compound, symmetry, system, method, formation energy [eV/atom], measured
TlAlSi2Te6, P312, -, HSEsol, -0.2, -
B₂S₂O₉, No. 5, -, r²SCAN, -1.7, -
GaFeMn₂C, No. 12, -, r²SCAN, -0.1, -
Ni₂DyB₆, No. 71, spin polarization neglected, GGA-PBE, -0.4, -
GdLiTe₂, No. 166, -, r²SCAN, -1.5, -
FeTlCl₄, No. 31, -, GGA-PBE, -1.0, -
Ca₃Tl₄O₉, No. 12, -, r²SCAN, -1.7, -
Fe₃O₅H, No. 8, -, r²SCAN, -1.5, -
Tl2CdO2, P-3m1, -, r²SCAN+rVV10, -0.9, -
SnGa₂BaSe₆, No. 1, -, GGA-PBEsol, -0.8, -
Y12Mg3Pd2, I4/mmm, -, r²SCAN, -0.2, -
PdLaSb, No. 186, -, r²SCAN, -1.3, -
RuC₃O₃Cl₂, No. 12, -, r²SCAN+rVV10, -0.9, -
SbAsO₄, No. 11, -, r²SCAN+D4, -1.4, -
ScCa₂NaS₄, No. 65, -, r²SCAN+rVV10, -2.2, -
Ni2Mn3O8, P4332, -, r²SCAN+U, -1.6, -
Tl₄CsCl₅, No. 83, -, GGA-PBE, -1.2, -
Al₂CaO₄, No. 82, -, r²SCAN, -3.3, Al2CaO4 (P21/c): formation enthalpy = -2326.3 kJ/mol (298.15 K)
V₃Be₂F₁₃, No. 166, -, r²SCAN+U, -3.3, -
δ-TiH₂, No. 225, -, r²SCAN, -0.5, "formation enthalpy = -144.4 kJ/mol (powder, experimental value quoted from a compilation)"
TlNaK₄O₄, No. 23, -, r²SCAN, -1.3, -
H₃O₁₁V₄, No. 7, -, r²SCAN+U, -2.0, -
Pt₂SrGe₂, No. 139, -, r²SCAN, -0.8, -
YScSb, P4/nmm, -, GGA-PBE, -0.9, -
WNbCr₂O₈, No. 3, -, r²SCAN, -2.5, -
NaNpO₅C, No. 31, -, r²SCAN, -2.5, "formation enthalpy = -1886 kJ/mol, or -2.443 eV/atom (298.15 K, solution calorimetry in 1.00 M HCl)"
MgLiF₃, No. 62, -, GGA-PBEsol, -3.3, -
ordered Mg₀.₂₅Zn₀.₇₅S, No. 156, -, r²SCANh, -1.1, -
CuBaAs, No. 194, -, r²SCAN+rVV10, -0.9, -
Lu₂O₂CN₂, No. 164, -, r²SCAN, -2.4, -
Ge₂H₃Cl₂, No. 146, -, r²SCAN+D4, -0.3, -
LiCrGeO4, P-4m2, -, HSE, -2.1, -